Simulation summary

* C14H10N4O4 [P-1], at 0.5 GPa: HSE06+D3 cell length a 3.666 angstrom, cell length b 7.464 angstrom, c-axis lattice parameter 12.19 angstrom, density 1.532 g cm⁻³, nearest-neighbor distance averaged over all atoms 1.138 angstrom, distance from nitrogen to the closest atom in its first coordination shell 1.154 angstrom; vs observed: C14H10N4O4 (P-1): a = 3.684, b = 7.582, c = 12.451 Å (single crystal, 298 K, single-crystal X-ray diffraction, on the paper's own axes)
* Pb2SeS [P4/mmm]: r2SCAN cell length a 4.301 angstrom, c-axis lattice parameter 6.078 angstrom, density 7.760 g cm⁻³, nearest-neighbor distance averaged over all atoms 3.039 angstrom, distance from sulfur to the closest atom in its first coordination shell 3.039 angstrom, maximum first-shell bond length around sulfur 3.041 angstrom
* Al4SiO8 [C2/m], -2.4% (001) biaxial strain: HSE06 cell length a 11.49 angstrom, cell length b 2.782 angstrom, c-axis lattice parameter 9.070 angstrom, density 3.677 g cm⁻³, nearest-neighbor distance averaged over all atoms 1.754 angstrom, distance from silicon to the closest atom in its first coordination shell 1.730 angstrom; vs observed: unstrained Al4SiO8 (2:1 mullite, Pbam): density = 3.125 g/cm³ (298 K, X-ray diffraction)
* Cu2CoS3 [Pmmn], +0.5% axial strain in the [001] direction: r2SCAN cell length a 3.734 angstrom, cell length b 11.20 angstrom, c-axis lattice parameter 5.138 angstrom, density 4.363 g cm⁻³, nearest-neighbor distance averaged over all atoms 2.148 angstrom, distance from copper to the closest atom in its first coordination shell 2.231 angstrom
* Hf4CoNi3Ge4 [I-42m], -2% biaxial strain in the (001) plane: r2SCAN cell length a 5.252 angstrom, c-axis lattice parameter 12.93 angstrom, density 11.54 g cm⁻³, nearest-neighbor distance averaged over all atoms 2.505 angstrom, distance from cobalt to the closest atom in its first coordination shell 2.415 angstrom, maximum first-shell bond length around cobalt 2.825 angstrom
* TaW3C2N2 [Cm]: r2SCAN cell length a 7.598 angstrom, cell length b 2.918 angstrom, c-axis lattice parameter 7.616 angstrom, density 15.53 g cm⁻³, nearest-neighbor distance averaged over all atoms 2.191 angstrom, interaxial angle β in the conventional cell 96.71 °
* Rh5Pt4 [I4/mmm], -0.75% uniaxial strain along [110]: r2SCAN cell length a 8.189 angstrom, c-axis lattice parameter 3.873 angstrom, density 16.56 g cm⁻³, nearest-neighbor distance averaged over all atoms 2.697 angstrom, distance from rhodium to the closest atom in its first coordination shell 2.659 angstrom, maximum first-shell bond length around rhodium 2.765 angstrom
* Hf3Zr3GaBi2 [P-62m]: r2SCAN cell length a 7.622 angstrom, c-axis lattice parameter 3.987 angstrom, density 10.73 g cm⁻³, nearest-neighbor distance averaged over all atoms 2.857 angstrom, distance from hafnium to the closest atom in its first coordination shell 2.683 angstrom, maximum first-shell bond length around hafnium 3.456 angstrom
* Ti2Mo5Co [Pmmm], +3% axial strain in the [100] direction: PBEsol cell length a 3.205 angstrom, cell length b 4.334 angstrom, c-axis lattice parameter 8.547 angstrom, density 8.873 g cm⁻³, nearest-neighbor distance averaged over all atoms 2.626 angstrom, distance from cobalt to the closest atom in its first coordination shell 2.596 angstrom
* W2VSnS8 [Imm2], -1.5% biaxial strain in the (010) plane: r2SCAN+D3(BJ) cell length a 3.217 angstrom, cell length b 24.65 angstrom, c-axis lattice parameter 5.612 angstrom, density 5.923 g cm⁻³, nearest-neighbor distance averaged over all atoms 2.407 angstrom, distance from sulfur to the closest atom in its first coordination shell 2.366 angstrom
* NbWAl6 [C2/m]: PBEsol cell length a 9.218 angstrom, cell length b 3.862 angstrom, c-axis lattice parameter 7.534 angstrom, density 5.953 g cm⁻³, nearest-neighbor distance averaged over all atoms 2.685 angstrom, interaxial angle β in the conventional cell 114.1 °
* CsY5S8 [C2/m]: r2SCAN cell length a 20.40 angstrom, cell length b 4.000 angstrom, c-axis lattice parameter 9.721 angstrom, density 3.601 g cm⁻³, nearest-neighbor distance averaged over all atoms 2.756 angstrom, interaxial angle β in the conventional cell 104.1 °
* PbSrTi2O6 [P4/mmm], at 6 GPa: r2SCAN cell length a 3.887 angstrom, c-axis lattice parameter 7.780 angstrom, density 6.873 g cm⁻³, nearest-neighbor distance averaged over all atoms 2.100 angstrom
* TiPdSi [Pnma]: r2SCAN cell length a 6.335 angstrom, cell length b 3.767 angstrom, c-axis lattice parameter 7.391 angstrom, density 6.869 g cm⁻³, nearest-neighbor distance averaged over all atoms 2.482 angstrom, minimum Pd–neighbor distance d_min 2.407 angstrom; vs observed: a = 6.324, b = 3.779, c = 7.394 Å (quoted from experiment, on the paper's own axes)
* Mg4ZrAg5 [P4/mmm], +1% (110) biaxial strain: r2SCAN cell length a 3.178 angstrom, c-axis lattice parameter 18.35 angstrom, density 6.523 g cm⁻³, nearest-neighbor distance averaged over all atoms 2.868 angstrom, distance from silver to the closest atom in its first coordination shell 2.851 angstrom, maximum first-shell bond length around silver 3.581 angstrom
* 1T-silicon ditelluride: r2SCAN+D3(BJ) cell length a 3.779 angstrom, c-axis lattice parameter 6.733 angstrom, density 5.649 g cm⁻³, nearest-neighbor distance averaged over all atoms 2.709 angstrom, distance from silicon to the closest atom in its first coordination shell 2.709 angstrom, maximum first-shell bond length around silicon 2.709 angstrom; vs observed: SiTe2 (phase not stated): density = 4.39 g/cm³